monoclinic Ga2Al4N3P3 (Cm, no. 8) was studied in DFT (r2SCAN), where its atomic volume equals 15 Å^3/atom.

monoclinic ZrSnO4 (C2/c, no. 15) was studied in rigid-ion Morse (force field), where its relative energy E_rel (reference: I-4m2 structure) equals 18.81 meV atom⁻¹.

trigonal Hf3PtSe8 (P-3m1, no. 164) (-1.6% biaxial strain in the (0001) plane) was studied in r2SCAN+D3(BJ), where its a equals 3.677 angstrom, its unit-cell edge length c equals 24.35 angstrom, its calculated density equals 7.932 g/cm^3, its mean nearest-neighbour (NN) spacing equals 2.614 angstrom, its shortest Pt nearest-neighbour distance equals 2.502 angstrom and its longest Pt–neighbour distance in the first coordination sphere equals 2.502 angstrom.

Ta2TiW3 (Cmmm) was studied in DFT (r2SCAN), where its ΔHf equals 0.0 eV per atom.

Within HISS, hexagonal AgF (P63/mmc, no. 194) (remark: doubtful: it relaxed to a cell whose proportions differ from the given one's by over 8%) is found to have an atomic volume of 15 Å^3/atom. In experiments on AgF (Fm-3m), the volume is 14.89 Å³/atom (diffraction).

rhombohedral ordered In0.25Ga0.75P0.75Sb0.25 (R3m, no. 160) (+0.5% biaxial strain in the (0001) plane) was studied in DFT (LDA), where its calculated bandgap equals 0.0 eV.

orthorhombic Sr2GeO4 (Fddd, no. 70) was studied in SevenNet-0 (machine-learned potential), where its ΔHf equals -2.6 eV per atom.

Within DFT (r2SCAN), rhombohedral ordered Na0.5Cs0.5CaCl3 (R3, no. 146) (remark: doubtful) is found to have a directional harmonic mean hole mass ⟨1/mh*⟩⁻¹ of 2.452 m₀.

CoMoF6 (R-3) was studied in optB88-vdW (remark: not the ground state), where its net magnetic moment μ equals 0.3 Bohr magnetons per atom.

Within DFT (PBEsol), Cu2MnZrSe4 (Fmm2) is found to have an atomic volume of 23 Å^3/atom.

Within DFT (PBEsol), HgMg4S5 (I-4m2) is found to have a directional harmonic mean hole mass ⟨1/mh*⟩⁻¹ of 0.750 m₀, a GH of 17.41 GPa, a modulus of elasticity (Hill average) of 47.48 GPa, a second-order elastic constant C11 of 88.47 GPa and a second-order elastic constant C12 of 36.26 GPa.

Within DFT (PBEsol), orthorhombic InAsO4 (Cmcm, no. 63) is found to have a calculated bandgap of 1.6 eV.